Calculated properties

orthorhombic ordered Si$_{0.5}$Ge$_{0.5}$ (Ama2), +4.5% shear strain between [001] and [010]
functional: DFT (LDA)
remark: without LO-TO splitting
highest Γ-point phonon frequency: 488 cm⁻¹
experiment: Si0.5Ge0.5 (diamond-type random alloy, Fd-3m): highest zone-centre phonon 490 cm⁻¹ (film, 300 K, Raman scattering)

SrTiO3 (R3m)
functional: WC
calculated energy band gap: 1.9 eV
experiment: SrTiO3 (perovskite): band gap 3.2 eV (approximate value)

trigonal Se (P3$_{1}$21), +3% biaxial strain in the (0001) plane
functional: PBEsol+D3(BJ)
cell volume per atom: 23 Å³ per atom
experiment: unstrained Se (P3221): volume 27.10 Å³/atom (diffraction)

hexagonal Mg$_{5}$In (P$\bar{6}$2m), +0.8% biaxial strain in the (0001) plane
functional: PET-MAD-S 1.6 (machine-learned potential)
cell volume per atom: 23 Å³ per atom

In3GaP2As2 (Cm), +1% uniaxial strain along [010]
functional: DFT (PBEsol)
cell volume per atom: 25 Å³ per atom

cubic Cu$_{2}$O (Pn$\bar{3}$m), -0.75% biaxial strain in the (001) plane
functional: PBE0
calculated energy band gap: 2.9 eV
experiment: unstrained Cu2O (Pn-3m): band gap 2.0 eV (bulk)

tetragonal WCrO$_{6}$ (P4/mmm)
functional: DFT (PBEsol)
E$_{form}$: -1.7 eV/atom

trigonal In$_{6}$NP$_{2}$As$_{3}$ (P3m1)
functional: MACE-MPA-0 (machine-learned potential)
compression modulus: 62 GPa

monoclinic Li$_{3}$SbNi$_{2}$O$_{6}$ (C2/m), C2/m order with 56% unlike pairs
functional: DFT (PBEsol)
magnetic moment per atom: 0.3 μ_B/atom

InCrF4 (P-43m), on the lattice of InTiF4
functional: LDA+U
DOS near E$_{F}$ (about ±0.2 eV): 0.995 states/eV per atom
spin polarization ratio near the Fermi energy: 100 %
largest local magnetic moment (spin contribution): 2.935 μ_B

cubic LiIn$_{2}$Sn (Fm$\bar{3}$m)
functional: BLYP
DOS near E$_{F}$ (about ±0.2 eV): 0.670 states/eV per atom

orthorhombic Cr$_{2}$NiB$_{2}$ (Cmcm)
functional: DFT (PBE)
largest local magnetic moment (spin contribution): 0.090 μ_B